Calculated properties

Measurements on TaAl (phase not stated) find a band gap of 0 eV (metallic, no gap). When TaAl (#187) is calculated with PW91, the computed bandgap is 0.00 eV.
In the lab, unstrained BaZr0.5Ti0.5O3 (alloy, Pm-3m) shows a band gap of 3.3 eV (diffuse reflectance). We ran DFT (PBE) on ordered BaZr0.5Ti0.5O3 (#25) (in the unit cell of Pb2ZrTiO6) and found that its computed bandgap is 2.26 eV.
When ordered Sr0.5Ba0.5ZrO3 (#25) is calculated with HSE06@PBE, the computed bandgap is 5.06 eV.
When Si5C3Ge2 (#8) (+3.6% axial strain in the [001] direction) is calculated with rev-vdW-DF2, the computed bandgap is 0.00 eV.